Sr2CaAl (P4mm) was studied in vdW-DF-C09, where its density of states within about 0.2 eV of the Fermi energy equals 1.023 states/eV per atom and its mean carrier speed at the Fermi energy equals 3.117 10⁵ m/s.

FeTe5 (C2/m) was studied in PBEsol+SOC, where its magnetization M equals 0.15 Bohr magnetons per atom.

Within r²SCAN, Mn2CoZn (P4mm) (at 10 gigapascals) (remark: without LO-TO splitting) is found to have a maximum zone-center phonon frequency (no LO-TO splitting) of 306 cm⁻¹.

VCo (P2/m) was studied in vdW-DF3-opt1, where its theoretical electronic band gap equals 0.00 eV.

CuRhPt2Al4 (P4mm) was studied in HSE, where its E_f equals -0.94 eV/atom.

Ga6P2As3Sb (P-4m2) was studied in GFN1-xTB (tight binding) (remark: without LO-TO splitting), where its maximum zone-center phonon frequency (no LO-TO splitting) equals 319 cm⁻¹.

Within r²SCAN, A15 Mo3Pt (Pm-3n) is found to have a volume of 15.5 Å³ per atom. As measured, Mo3Pt (Pm-3n) has a volume of 15.50 Å³/atom (diffraction).

chalcopyrite ZnSiP2 (I-42d) was studied in r²SCAN+SOC, where its E_f equals -0.40 eV/atom. When ZnSiP2 (I-42d) is measured, the formation enthalpy is -123.9 kJ/mol, or -0.321 eV/atom.

GeSi4C5 (R3m) was studied in LDA, where its theoretical electronic band gap equals 1.28 eV.

LuZr2NbO8 (I-4) was studied in GGA-PBEsol, where its lowest optical phonon frequency at Γ (imaginary shown as negative) equals 105.7 cm⁻¹, its mean clamped-ion dielectric constant equals 5.459, its direction-averaged n(0) equals 2.337 and its extraordinary minus ordinary refractive index equals -0.069.

MnAu5 (Cmmm) (constrained to the MnPd5 lattice) was studied in HSE, where its magnetization M equals 0.77 Bohr magnetons per atom.

MgY2GeO6 (R-3) was studied in r²SCAN+rVV10 (remark: doubtful), where its directionally averaged hole effective mass (harmonic mean) equals 1.149 mₑ.